DFT results

NbPt2 (I4/mmm, #139) by GAM → mean atomic volume 16.5 Å³/atom [experiment: NbPt2 (Immm): volume = 15.60 Å³/atom (diffraction)]